compound  symmetry  system  functional  result  measured
TaWRe2  Fm-3m  -  DFT-r2SCAN  elongation of the equilibrium shape 1; flatness of the equilibrium shape 1; mean surface energy of the equilibrium shape 3.22 J/m²; formation energy of a 5 nm particle 0.181 eV per atom; sphericity of the equilibrium shape 0.95  -
rock-salt chromium monocarbide  -  -  DFT-PBEsol  energy of formation 0.08 eV/atom  -
Zr2RuOs  Fm-3m  -  DFT-r2SCAN  shear modulus 99 GPa; Young's modulus 256 GPa  -
ScTaN2  P6_3/mmc  (10-10)-oriented surface  RPBE  adsorption energy of O by RPBE -2.455 eV  -
mullite-type Bi2Ga4O9  -  -  r2SCAN+rVV10  density 7.24 g/cm³; energy above competing phases -17 meV/atom; cohesive energy 4.75 eV/atom  -
Nb2Te2S  P2_1/m  -  DFT-r2SCAN  energy of formation -0.78 eV/atom  -
ZrTiAl  P6_3/mmc  (10-12)-oriented surface  DFT-r2SCAN  work function 3.90 eV  -
InGaAsP  R3m  (01-18)-oriented surface  DFT-r2SCAN  surface energy 0.71 J/m2  -
Ag24InSn7  Imm2  -  DFT-r2SCAN  volume 18.8 Å³/atom  -
Zr4GaC3  P63/mmc  dilute Ir solute  DFT-r2SCAN  heat of solution of Ir -0.09 eV; heat of solution of Ir at saturation 1.24 eV; change of volume by one atom of Ir -2.7 Å³  -
Sc2Mn3Ir  C2/m  (310)-oriented surface  DFT-r2SCAN  surface energy 1.75 J/m2  -
ThCu4Zn2  I4/mmm  -  DFT-r2SCAN  net moment 0.00 μB/atom  -
Sc3Ge4  Cmcm  -  revTPSS  energy of formation -0.83 eV/atom  -
Sc3Au2In3  P-62m  -  DFT-r2SCAN  energy of formation -0.71 eV/atom  -
Ti3PdO  I4/mcm  (001) surface  DFT-r2SCAN  adsorption energy of F by r2SCAN -2.696 eV  -
cubic strontium fluoride  -  (111)-oriented surface  DFT-r2SCAN  surface energy 0.44 J/m2  surface energy 0.356 J/m² (single crystal, (111) face, cleavage)
ScGa3N4  Cm  -  DFT-HSE06  theoretical band gap 3.39 eV  -
Ca7Ag16BiSe16  P-3m1  -  r2SCANh  net moment 0.00 μB/atom  -
MgZnS2  P-4m2  -  DD-RSH-CAM  theoretical band gap by DD-RSH-CAM 4.66 eV  -
NiMnP2O7  C2  -  DFT-HSE06  theoretical band gap 4.73 eV  -
Ti2Sn3O10  Cmm2  (010) surface  DFT-r2SCAN  surface energy 0.94 J/m2  -
α-copper metavanadate  -  double counting: following, kelvin: 600  r2SCAN+DMFT at 600 K  magnetic ions' share of the states at the poorer edge of the gap by DMFT, taken as 0 if there is no gap or a wide band sets it 47 %  -
Ba5V5O14  P-3m1  -  DFT-r2SCAN  energy of formation -2.98 eV/atom  -
Ca7FeRu16O48  P-31m  -  DFT-HSE06  theoretical band gap 0.97 eV  -
Sc2BiTe  P-6m2  -  r2SCAN+rVV10  net moment 0.00 μB/atom  -
LiIr4Al3  Im-3m  -  DFT-r2SCAN  density 13.65 g/cm³; energy above competing phases 32 meV/atom; cohesive energy 5.97 eV/atom; states at Fermi level 0.27 per eV per atom  -
Sc17Mo3TcO36  P1  -  DFT-r2SCAN  volume 11.3 Å³/atom  -
Zr4Os7Ge6  Im-3m  (111)-oriented surface  RPBE  adsorption energy of whole N2 in RPBE -0.84 eV  -
zinc-blende CdS  F-43m  -  r2SCANh  energy of formation -0.84 eV/atom  formation enthalpy -147.6 kJ/mol (powder, 298 K, oxide melt drop solution calorimetry)
K2Na5  R-3m  -  DFT-r2SCAN  bulk modulus 6 GPa  -
Tl2SrO2  R-3m  -  the RPA on parting layers (on PBEsol's orbitals, with r2SCAN+rVV10's spacing and relaxation)  exfoliation energy by the RPA 18.2 meV/Å²  -
AgHg2AlS4  I-42m  -  r2SCAN+rVV10, without spin-orbit coupling, over all directions  mean electron mass 0.15 m_e  -